First-principles data

tetragonal MgZnCdHgTe4 (I-4)
functional: r2SCAN
elastic constant C44: 22.03 GPa
maximum phonon frequency at Γ (simulation cell): 254.1 1/cm
isotropic Poisson ratio (VRH): 0.329
polycrystalline longitudinal sound velocity: 3.318 km s⁻¹
transverse acoustic velocity vT in polycrystalline form: 1.676 km s⁻¹
Debye temperature from elastic constants: 174.4 K

trigonal LiLaAg2P2 (P-3m1)
functional: PBEsol
elastic constant C44: 31.20 GPa
isotropic Poisson ratio (VRH): 0.313
polycrystalline longitudinal sound velocity: 4.626 km s⁻¹
transverse acoustic velocity vT in polycrystalline form: 2.413 km s⁻¹
Debye temperature from elastic constants: 306.0 K

CsLiMgS2 (I-4m2)
functional: PET-OMAD-S (machine-learned potential)
elastic constant C44: 14.44 GPa
isotropic Poisson ratio (VRH): 0.211
polycrystalline longitudinal sound velocity: 4.092 km s⁻¹
transverse acoustic velocity vT in polycrystalline form: 2.475 km s⁻¹
Debye temperature from elastic constants: 282.8 K

MnPd3Al4 (P4/mmm)
functional: r2SCAN
remark: doubtful
elastic constant C44: 97.95 GPa
isotropic Poisson ratio (VRH): 0.324
polycrystalline longitudinal sound velocity: 5.550 km s⁻¹
transverse acoustic velocity vT in polycrystalline form: 2.834 km s⁻¹
Debye temperature from elastic constants: 390.5 K

hexagonal Ta3VN4 (P-6m2)
functional: SG4
elastic constant C44: 248.1 GPa
isotropic Poisson ratio (VRH): 0.213
polycrystalline longitudinal sound velocity: 7.224 km s⁻¹
transverse acoustic velocity vT in polycrystalline form: 4.364 km s⁻¹
Debye temperature from elastic constants: 663.8 K

tetragonal Sc3RhGa2 (P4/mmm)
functional: PET-OMAD-S (machine-learned potential)
elastic constant C44: 64.74 GPa
isotropic Poisson ratio (VRH): 0.337

CoPdNi3 (R3m)
functional: MACE-MPA-0 (machine-learned potential)
elastic constant C44: 82.53 GPa
isotropic Poisson ratio (VRH): 0.302
polycrystalline longitudinal sound velocity: 5.833 km s⁻¹
transverse acoustic velocity vT in polycrystalline form: 3.104 km s⁻¹
Debye temperature from elastic constants: 450.4 K

Pt3Cu2Al2 (R3m)
functional: EAM (force field)
remark: doubtful: it relaxed to a cell whose proportions differ from the given one's by over 8%
elastic constant C44: 38.40 GPa
isotropic Poisson ratio (VRH): 0.363

2H-BaNiO3 (P63/mmc)
functional: PET-OMAD-S (machine-learned potential)
elastic constant C44: 1.09 GPa
isotropic Poisson ratio (VRH): 0.394

ScAsO3 (R3m)
functional: SevenNet-0 (machine-learned potential)
elastic constant C44: 19.08 GPa
isotropic Poisson ratio (VRH): 0.346
polycrystalline longitudinal sound velocity: 5.519 km s⁻¹
transverse acoustic velocity vT in polycrystalline form: 2.680 km s⁻¹
Debye temperature from elastic constants: 364.0 K

WMn2Si (Cmmm)
functional: HSEsol
elastic constant C44: 195.3 GPa
isotropic Poisson ratio (VRH): 0.245
polycrystalline longitudinal sound velocity: 7.053 km s⁻¹
transverse acoustic velocity vT in polycrystalline form: 4.096 km s⁻¹
Debye temperature from elastic constants: 598.2 K

Ti4TaAl5 (P4/mmm)
functional: SevenNet-l3i5 (machine-learned potential)
elastic constant C44: 52.86 GPa
isotropic Poisson ratio (VRH): 0.370
polycrystalline longitudinal sound velocity: 5.661 km s⁻¹
transverse acoustic velocity vT in polycrystalline form: 2.574 km s⁻¹
Debye temperature from elastic constants: 339.9 K

rhombohedral CaSn2Bi2 (R-3m)
functional: PET-OMat-S (machine-learned potential)
elastic constant C44: 23.76 GPa
isotropic Poisson ratio (VRH): 0.264
polycrystalline longitudinal sound velocity: 2.908 km s⁻¹
transverse acoustic velocity vT in polycrystalline form: 1.648 km s⁻¹
Debye temperature from elastic constants: 169.4 K

Pt4Pd3Sb (I4/mmm)
functional: PET-OMat-S (machine-learned potential)
elastic constant C44: 51.29 GPa
isotropic Poisson ratio (VRH): 0.418
polycrystalline longitudinal sound velocity: 3.792 km s⁻¹
transverse acoustic velocity vT in polycrystalline form: 1.424 km s⁻¹
Debye temperature from elastic constants: 190.6 K

SrYAu2Zn2 (P-3m1)
functional: PET-OMAD-S (machine-learned potential)
elastic constant C44: 17.17 GPa
isotropic Poisson ratio (VRH): 0.340
polycrystalline longitudinal sound velocity: 3.186 km s⁻¹
transverse acoustic velocity vT in polycrystalline form: 1.567 km s⁻¹
Debye temperature from elastic constants: 186.4 K

tetragonal Ta5Fe (P4/mmm)
functional: SevenNet-l3i5 (machine-learned potential)
elastic constant C44: 29.23 GPa
isotropic Poisson ratio (VRH): 0.435
polycrystalline longitudinal sound velocity: 4.079 km s⁻¹
transverse acoustic velocity vT in polycrystalline form: 1.387 km s⁻¹
Debye temperature from elastic constants: 182.8 K

cubic MgCuP (F-43m)
functional: PBEsol
elastic constant C44: 41.89 GPa
isotropic Poisson ratio (VRH): 0.297
polycrystalline longitudinal sound velocity: 5.912 km s⁻¹
transverse acoustic velocity vT in polycrystalline form: 3.175 km s⁻¹
Debye temperature from elastic constants: 418.3 K

MgYRh (P-62m)
functional: PET-OMAD-S (machine-learned potential)
elastic constant C44: 47.88 GPa
isotropic Poisson ratio (VRH): 0.313
polycrystalline longitudinal sound velocity: 4.676 km s⁻¹
transverse acoustic velocity vT in polycrystalline form: 2.440 km s⁻¹
Debye temperature from elastic constants: 299.5 K

trigonal Ba6NiAu (P-31c)
functional: MACE-MPA-0 (machine-learned potential)
elastic constant C44: 6.93 GPa
isotropic Poisson ratio (VRH): 0.264
polycrystalline longitudinal sound velocity: 2.223 km s⁻¹
transverse acoustic velocity vT in polycrystalline form: 1.259 km s⁻¹
Debye temperature from elastic constants: 112.4 K

Rb2MgI4 (I4/mmm)
functional: PET-OMAD-S (machine-learned potential)
elastic constant C44: 2.62 GPa
maximum phonon frequency at Γ (simulation cell): 185.7 1/cm
isotropic Poisson ratio (VRH): 0.328
polycrystalline longitudinal sound velocity: 2.269 km s⁻¹
transverse acoustic velocity vT in polycrystalline form: 1.149 km s⁻¹
Debye temperature from elastic constants: 110.0 K

Li2CdSiSe4 (I-42m)
functional: r2SCAN
elastic constant C44: 19.29 GPa
isotropic Poisson ratio (VRH): 0.310
polycrystalline longitudinal sound velocity: 3.870 km s⁻¹
transverse acoustic velocity vT in polycrystalline form: 2.032 km s⁻¹
Debye temperature from elastic constants: 234.9 K

trigonal BiGaTeO6 (P312)
functional: SevenNet-l3i5 (machine-learned potential)
elastic constant C44: 62.18 GPa
isotropic Poisson ratio (VRH): 0.306
polycrystalline longitudinal sound velocity: 5.383 km s⁻¹
transverse acoustic velocity vT in polycrystalline form: 2.848 km s⁻¹
Debye temperature from elastic constants: 400.3 K

tetragonal Ga4Al3P7 (I-4m2)
functional: GFN1-xTB (tight binding)
elastic constant C44: 49.37 GPa
isotropic Poisson ratio (VRH): 0.266
Vickers hardness (empirical model): 5.796 GPa

tetragonal Nb5AlSn2 (I4/mcm)
functional: PET-OMat-S (machine-learned potential)
elastic constant C44: 48.59 GPa
isotropic Poisson ratio (VRH): 0.314
polycrystalline longitudinal sound velocity: 5.384 km s⁻¹
transverse acoustic velocity vT in polycrystalline form: 2.804 km s⁻¹
Debye temperature from elastic constants: 351.2 K
measured: Debye temperature = 340 K (tetragonal W5Si3-type, ceramic, calorimetric, low-temperature specific heat)

InCdTiCl6 (P312)
functional: PBEsol
elastic constant C44: 7.91 GPa
highest spin magnetic moment among all atomic sites: 0.805 Bohr magnetons
isotropic Poisson ratio (VRH): 0.337
polycrystalline longitudinal sound velocity: 2.951 km s⁻¹
transverse acoustic velocity vT in polycrystalline form: 1.462 km s⁻¹
Debye temperature from elastic constants: 161.6 K

tetragonal La3Ni2N3P2 (I4/mmm)
functional: SevenNet-0 (machine-learned potential)
elastic constant C44: 58.32 GPa
isotropic Poisson ratio (VRH): 0.347
polycrystalline longitudinal sound velocity: 5.598 km s⁻¹
transverse acoustic velocity vT in polycrystalline form: 2.711 km s⁻¹
Debye temperature from elastic constants: 365.6 K

rhombohedral MnFe2Ni2 (R-3m)
functional: MEAM (force field)
elastic constant C44: 46.72 GPa
isotropic Poisson ratio (VRH): 0.338
polycrystalline longitudinal sound velocity: 5.457 km s⁻¹
transverse acoustic velocity vT in polycrystalline form: 2.700 km s⁻¹
Debye temperature from elastic constants: 399.0 K

trigonal In2Al2AsSb3 (P3m1)
functional: MACE-MPA-0 (machine-learned potential)
elastic constant C44: 19.00 GPa
isotropic Poisson ratio (VRH): 0.302
Vickers hardness (empirical model): 3.244 GPa
polycrystalline longitudinal sound velocity: 3.970 km s⁻¹
transverse acoustic velocity vT in polycrystalline form: 2.116 km s⁻¹
Debye temperature from elastic constants: 223.3 K

CdIn2GeN4 (I-42m)
functional: MACE-MPA-0+D3(BJ) (machine-learned potential)
elastic constant C44: 71.83 GPa
isotropic Poisson ratio (VRH): 0.340
polycrystalline longitudinal sound velocity: 5.330 km s⁻¹
transverse acoustic velocity vT in polycrystalline form: 2.628 km s⁻¹
Debye temperature from elastic constants: 360.8 K

tetragonal Ta5Mo4Co (P4/mmm)
functional: EAM (force field)
elastic constant C44: 91.73 GPa
isotropic Poisson ratio (VRH): 0.330
polycrystalline longitudinal sound velocity: 4.749 km s⁻¹
transverse acoustic velocity vT in polycrystalline form: 2.391 km s⁻¹
Debye temperature from elastic constants: 314.7 K

Ti6C2O (P42/mnm)
functional: MACE-MPA-0 (machine-learned potential)
elastic constant C44: 109.2 GPa
isotropic Poisson ratio (VRH): 0.287
polycrystalline longitudinal sound velocity: 8.539 km s⁻¹
transverse acoustic velocity vT in polycrystalline form: 4.664 km s⁻¹
Debye temperature from elastic constants: 662.6 K

hexagonal CaHgO2 (P6_3/mmc)
functional: MACE-MPA-0 (machine-learned potential)
elastic constant C44: 2.96 GPa
isotropic Poisson ratio (VRH): 0.388